## tetragonal CdTe (cadmium telluride) [P42/mnm, No. 136]
r2SCAN meta-GGA results
average volume per atom: 37.1 Å³ per atom
measured: CdTe (F-43m): volume 34.01 Å³/atom (diffraction)